Simulation summary

Ag3ClBr2 in No. 187 by DFT-PBEsol (remark: doubtful) → harmonic average of the effective mass of holes over crystal directions 0.920 m₀
In2Al3As5 in No. 5, ε_biax = -2% in the (001) plane by DFT (r2SCAN) → computed lowest direct bandgap 1.402 eV
MnFe2Ni9 in No. 65 by DFT-PBEsol → maximum distance from Ni to its first-shell neighbors 2.506 Å
In3GaP4 in P3m1 by DFT-PBEsol → formation energy per atom -0.2 eV atom⁻¹
PtCo7Ge7Si in Cm by MACE-MPA-0 (machine-learned potential) → B_0 153 GPa
In2SeS in No. 186 by PET-OMat-S+D3(BJ) (machine-learned potential) → B_0 32 GPa
Pt2CdZn in No. 123 by DFT-PBE → lowest optical phonon frequency at Γ (imaginary shown as negative) 69.59 cm-1
Mn3Co3Pt2 in No. 115 by DFT-PBEsol → electronic DOS in a window of about ±0.2 eV centered on the Fermi energy 1.537 states/eV per atom, spin polarisation near the Fermi level -1.45 %, maximum site-projected spin moment 3.195 μB
L12-ordered Fe3Pt, +2% strain applied along the [001] axis by DFT (LDA) → electronic DOS in a window of about ±0.2 eV centered on the Fermi energy 1.360 states/eV per atom, spin polarisation near the Fermi level -15.47 %, maximum site-projected spin moment 2.403 μB; vs experimental value: unstrained Fe3Pt (Pm-3m): ordered moment 2.7 μB (for Fe)
2H-WSe2 in No. 194, +1.6% biaxial strain in (0001), no Poisson relaxation by DFT (LDA) → strain-induced change in total energy 7.151 meV/atom, direction-averaged in-plane stress σ_ip (positive for tension) 3.793 GPa
Pb4Zn2SeTe5 in No. 6, ε_biax = -2.4% in the (010) plane by PET-MAD-S 1.6 (machine-learned potential) → strain-induced change in total energy 6.474 meV/atom, direction-averaged in-plane stress σ_ip (positive for tension) -1.307 GPa
In2GaAlO6 in No. 8, ε_biax = -1% in the (001) plane by DFT-PBEsol → average volume per atom 11 Å³ per atom
NiAs-type TiAs in P63/mmc by DFT-PBE → electronic DOS in a window of about ±0.2 eV centered on the Fermi energy 0.852 states/eV per atom, average Fermi velocity 2.592 10⁵ m/s
InB7N8 in No. 8 by HSE06@PBE (remark: doubtful: the step to a band edge, which was taken from another method's bands, may not hold here) → computed energy band gap 0.3 eV
ScNbSi2 in No. 31, +2.4% biaxial strain in (010), no Poisson relaxation by mBJ → computed energy band gap 0.0 eV
CdI2-type HfSe2, -0.8% strain applied along the [11-20] axis by PBE+D3(BJ) → lowest optical phonon frequency at Γ (imaginary shown as negative) 96.83 cm-1
La2Mn2O3Se2 in No. 139, ferromagnetic by revTPSS → electronic DOS in a window of about ±0.2 eV centered on the Fermi energy 0.127 states/eV per atom, spin polarisation near the Fermi level 35.37 %, maximum site-projected spin moment 4.299 μB; vs experimental value: La2Mn2O3Se2 (tetragonal layered, I4/mmm): ordered moment 4.5 μB (for Mn, neutron powder diffraction)
CuF2 in No. 61, +1% axial strain along [100] at fixed cross-section by LDA+U → maximum site-projected spin moment 0.775 μB, strain-induced change in total energy 0.544 meV/atom, uniaxial stress (+ tensile, − compressive) 1.752 GPa; vs experimental value: CuF2 (P21/c): ordered moment 0.75 μB (for Cu, at 1.9 K, by neutron diffraction, on a powder)
Hf3S3Te2Se in P31m, -2% uniaxial strain along [11-20] by rev-vdW-DF2 (remark: doubtful) → electronic DOS in a window of about ±0.2 eV centered on the Fermi energy 0.127 states/eV per atom
Sr2AgCrO4 in No. 123 by revPBE (remark: not the ground state) → magnetization M 0.5 μB per atom
SnPbS4 in No. 156 by PBE+D3(BJ) → average volume per atom 23 Å³ per atom
Zn5Se4Te in No. 119 by hybrid DFT (HSE06) → computed lowest direct bandgap 1.952 eV
Sr4SSe3 in No. 166, +0.5% strain applied along the [11-20] axis by PET-OMat-S (machine-learned potential) → strain-induced change in total energy 0.159 meV/atom, uniaxial stress (+ tensile, − compressive) 0.323 GPa
orthorhombic BaPbO3, initially C2/m by DFT-PBE → energy relative to the Imma phase 0.00 meV/atom
GeSb2Te4, two-dimensional crystal by DFT-PBE → cell parameter a 4.266 Å, mean nearest-neighbor separation 2.989 Å, thickness t measured between outermost atomic centres 11.16 Å
Zn3S2Se in P31m by DFT-PBEsol → average volume per atom 20 Å³ per atom
MgCdS2 in No. 156 by DFT-PBEsol → lowest optical phonon frequency at Γ (imaginary shown as negative) 59.70 cm-1, average high-frequency dielectric constant 5.027, direction-averaged n(0) 2.242
ZrWSi4 in No. 22 by PET-MAD-S 1.6 (machine-learned potential) (remark: without LO-TO splitting) → highest phonon wavenumber at q = 0 (without LO–TO splitting) 443 cm-1
Cd3ZnSe4 in No. 156, ε_biax = -2.25% in the (0001) plane by Stillinger-Weber (force field) → average volume per atom 26 Å³ per atom
In2BN3 in No. 156 by DFT-PBEsol → average volume per atom 12 Å³ per atom
WTeMo2O12 in No. 8, ε_biax = -0.5% in the (001) plane by DFT-PBEsol (remark: doubtful) → harmonic average of the effective mass of holes over crystal directions 1.552 m₀
wurtzite AlP in No. 186, +1% strain applied along the [1-100] axis by DFT-PBEsol → cell parameter a 3.887 Å, c-axis lattice parameter 6.328 Å, ρ_calc 2.341 g/cm³, mean nearest-neighbor separation 2.369 Å, min. Al–1NN distance 2.369 Å, maximum distance from Al to its first-shell neighbors 2.377 Å; vs experimental value: unstrained AlP (zincblende, F-43m): density 2.38 g/cm³